Calculated properties

Q: What does r²SCAN+U give for NiU3O10 (P-1)?
A: The maximum atomic magnetic moment μ_max is 1.69 μB, the saturation magnetization is 0.00 T and the FM stabilisation energy against the most favourable competing order is -1 meV per magnetic atom.

Q: What does r2SCAN give for Fe7Co4Si5 (P-43m)?
A: The heat of formation is -0.31 eV/atom.

Task: estimate the optB86b-vdW result for Cd(NH3)I2 (Cm).
Answer: volume 20.7 Å³ per atom

Q: What does r²SCAN+rVV10 give for bismuth sesquioxide (Bi2O3) (Pnma)?
A: The modulus of rigidity is 26 GPa and the Young's modulus E is 61 GPa.
Experiment gives Bi2O3 (β (tetragonal)) a Young's modulus of 90 GPa (490 nm film on fused quartz, (021) oriented, nanoindentation).

Q: What does r²SCAN+U give for Mn3RhO6 (P1)?
A: The volume is 10.4 Å³ per atom.

Task: estimate the PBE result for aluminium arsenide (AlAs).
Answer: D_calc 3.60 g cm⁻³, ΔE vs. competing phases -488 meV atom⁻¹ and cohesive energy 3.69 eV/atom
When it is measured, the density is 3.72 g/cm³ and the cohesive energy is 4 eV per atom (zincblende).

Q: What does HSE06 give for La2SnS5 (Pbam)?
A: The theoretical VBM–CBM gap is 0.59 eV.

Task: estimate the r²SCANh result for Lu2MgO4 (Fd-3m).
Answer: theoretical minimum direct band gap 5.19 eV, D_calc 7.71 g cm⁻³ and ΔE vs. competing phases 141 meV atom⁻¹

Q: What does r²SCAN+rVV10 give for Tl4CaO3 (R3m)?
A: The D_calc is 9.28 g cm⁻³, the ΔE vs. competing phases is 13 meV atom⁻¹ and the cohesive energy is 3.85 eV/atom.

Q: What does r²SCAN+U give for rutile-type manganous fluoride?
A: The maximum atomic magnetic moment μ_max is 4.26 μB, the saturation magnetization is 0.00 T and the FM stabilisation energy against the most favourable competing order is -18 meV per magnetic atom.
Experiment gives it an ordered moment of 5 μB (rutile, for Mn).

Q: What does r²SCAN+rVV10 give for CsTl4BrF4 (R-3m)?
A: The magnetization M is 0.00 Bohr magnetons per atom.

Q: What does r²SCAN+rVV10 give for Ba3SnN (P6_3/mmc)?
A: The maximum atomic magnetic moment μ_max is 0.38 μB, the saturation magnetization is 0.06 T, the absolute value of the spin polarization at EF is 48 % and the FM stabilisation energy against the most favourable competing order is 7 meV per magnetic atom.

Task: estimate the HSE06+D3 result for Tl2GeBr6 (Fm-3m).
Answer: magnetization M 0.00 Bohr magnetons per atom

Q: What does r²SCAN+U give for Be4Al5Mo3O16 (Pm)?
A: The volume is 9.2 Å³ per atom.

Task: estimate the r²SCAN+U result for cubic calcium manganese oxide.
Answer: maximum atomic magnetic moment μ_max 2.45 μB, saturation magnetization 0.00 T and FM stabilisation energy against the most favourable competing order -92 meV per magnetic atom
Experimentally, CaMnO3 (perovskite, Pnma) has an ordered moment of 2.7 μB (for Mn, 97% of Mn as Mn4+).

Q: What does HSE06 give for LiGaS2 (I-42d)?
A: The theoretical minimum direct band gap is 4.13 eV.
When LiGaS2 (orthorhombic Pna21) is measured, the band gap is 4.15 eV (single crystal, optical absorption).

Task: estimate the r2SCAN result for cerium hexaboride (CeB6) (Pm-3m).
Answer: maximum atomic magnetic moment μ_max 0.95 μB and absolute value of the spin polarization at EF 0.0 %
In experiments on CeB6 (Pm-3m), the ordered moment is 0.7 μB (CaB6 type, for Ce, 1.3 K).

Task: estimate the r2SCAN result for ZnGeAsP (I212121).
Answer: D_calc 4.79 g cm⁻³, ΔE vs. competing phases 7 meV atom⁻¹ and cohesive energy 3.15 eV/atom

Q: What does HSEsol give for Mg3CdS4 (Pmn2_1)?
A: The theoretical minimum direct band gap is 3.81 eV, the D_calc is 2.84 g cm⁻³ and the ΔE vs. competing phases is 40 meV atom⁻¹.

Task: estimate the r2SCAN result for RbTlCl2 (Fd-3m).
Answer: modulus of rigidity 8 GPa and Young's modulus E 20 GPa

Task: estimate the r2SCAN result for SrSiOS2 (P2_12_12_1).
Answer: heat of formation -2.13 eV/atom

Task: estimate the HSE06 result for Ge2W5As2Te10 (P3m1).
Answer: theoretical minimum direct band gap 1.20 eV

Q: What does HSE06 under pressure (with r²SCAN+rVV10's cells and pressures) give for CsInCl3 (Fm-3m)?
A: The HSE06 band gap volume deformation potential is 6.85 eV and the change in the lowest direct HSE06 energy gap per unit volumetric strain is 5.85 eV.

Task: estimate the r2SCAN result for Al2B2C (P6_3/mmc).
Answer: D_calc 3.23 g cm⁻³, ΔE vs. competing phases 161 meV atom⁻¹, cohesive energy 5.44 eV/atom and N(EF) 0.11 per eV per atom

Q: What does r2SCAN give for MnCoGe (P4/nmm)?
A: The magnetization M is 0.00 Bohr magnetons per atom.
In the lab, MnCoGe (Pnma) shows a saturation moment per atom of 1.387 μB (polycrystal, 5 K, SQUID magnetometry).

Q: What does HSE06 give for OsBi4Br2 (C2/m)?
A: The theoretical VBM–CBM gap is 1.04 eV.

Task: estimate the r2SCAN result for NaGeTaO5 (C2/c).
Answer: D_calc 5.77 g cm⁻³, ΔE vs. competing phases -10 meV atom⁻¹ and cohesive energy 5.89 eV/atom

Q: What does r²SCAN+rVV10 give for SrAl2Te4 (I422)?
A: The magnetization M is 0.00 Bohr magnetons per atom.

Q: What does HSE06 give for Au3O2(CO3) (P-1)?
A: The theoretical VBM–CBM gap is 1.60 eV.

Q: What does r2SCAN give for Rh16Sn6Si7 (Fm-3m)?
A: The volume is 14.9 Å³ per atom.

Q: What does r²SCAN+rVV10 give for Ca2SnBr6 (P-3m1)?
A: The D_calc is 3.83 g cm⁻³, the ΔE vs. competing phases is 15 meV atom⁻¹ and the cohesive energy is 3.66 eV/atom.

Task: estimate the HSE06 result for AuTe2Cl (Cmcm).
Answer: theoretical VBM–CBM gap 0.26 eV